r2SCAN predicts that orthorhombic Ag2MnGaTe4 [Pmn21, orthorhombic] has a volume of 28.0 Å³/atom.
In experiments on Ba2CuO2Cl (R-3m), the volume is 24.99 Å³/atom (diffraction). PBE gives rhombohedral Ba2CuO2Cl [R-3m, rhombohedral] a volume of 25.5 Å³/atom.
r2SCAN+rVV10 predicts that tetragonal Ac2PdTe4 [P4/mmm, tetragonal] has a volume of 35.3 Å³/atom.
Experimentally, Ca3GeN (Pm-3m) has a volume of 21.53 Å³/atom (diffraction). r2SCAN gives antiperovskite Ca3GeN a volume of 22.0 Å³/atom.
In experiments on PbHfO3 (Pbam), the volume is 14.12 Å³/atom (diffraction). PBE gives rhombohedral lead hafnate (PbHfO3) [R-3, rhombohedral] a volume of 19.1 Å³/atom.
r2SCANh predicts that MgZn2Be3Se6 [C222] has a volume of 20.2 Å³/atom.
PBE predicts that cubic ScMnCo4 [F-43m, cubic] has a volume of 13.0 Å³/atom.
r2SCAN predicts that Sr2MgN2 [I4/mmm] has a volume of 20.1 Å³/atom.
r2SCAN+rVV10 predicts that trigonal cesium arsenic bromide (Cs3As2Br9) [P-3m1, trigonal] has a volume of 33.7 Å³/atom.
r2SCAN predicts that hexagonal WB3P5 [P63mc, hexagonal] has a volume of 13.2 Å³/atom.
Experimentally, Ag2Se (P212121) has a volume of 19.80 Å³/atom (diffraction). r2SCAN gives monoclinic silver selenide (Ag2Se) [C2/c, monoclinic] a volume of 20.5 Å³/atom.
Experiment gives Dy2PtAl6Si4 (R-3m) a volume of 19.37 Å³/atom (293 K, diffraction). PBE gives rhombohedral Dy2PtAl6Si4 [R-3m, rhombohedral] a volume of 19.6 Å³/atom.
r2SCAN+rVV10 predicts that trigonal Y2CBr2 [P3m1, trigonal] has a volume of 23.6 Å³/atom.
rev-vdW-DF2 gives monoclinic Te2Br6 [C2/m, monoclinic] a volume of 35.7 Å³/atom.
r2SCANh predicts that tetragonal Sr2ZrTiO6 [I4/m, tetragonal] has a volume of 12.8 Å³/atom.
r2SCAN+U predicts that cubic Cs2RbVCl6 [Fm-3m, cubic] has a volume of 32.8 Å³/atom.
When NdCrGe3 (P63/mmc) is measured, the volume is 18.50 Å³/atom (295 K, diffraction). PBE predicts that hexagonal NdCrGe3 [P63/mmc, hexagonal] has a volume of 18.9 Å³/atom.
r2SCAN predicts that rhombohedral TlAl(CO3)2 [R-3, rhombohedral] has a volume of 12.1 Å³/atom.
r2SCAN+rVV10 predicts that rhombohedral FeCrBr6 [R3, rhombohedral] has a volume of 26.8 Å³/atom.
r2SCAN gives Cs2Pd3Se4 [R-3m] a volume of 31.1 Å³/atom.
r2SCANh gives KAlTiO4 [R3] a volume of 17.3 Å³/atom.
r2SCAN+rVV10 predicts that CaEuSi2P4 [I-4] has a volume of 21.5 Å³/atom.
r2SCAN+rVV10 predicts that perovskite rubidium manganese fluoride has a volume of 14.9 Å³/atom.
r2SCAN+U+rVV10 gives monoclinic VSCl3 [P2/c, monoclinic] a volume of 22.9 Å³/atom.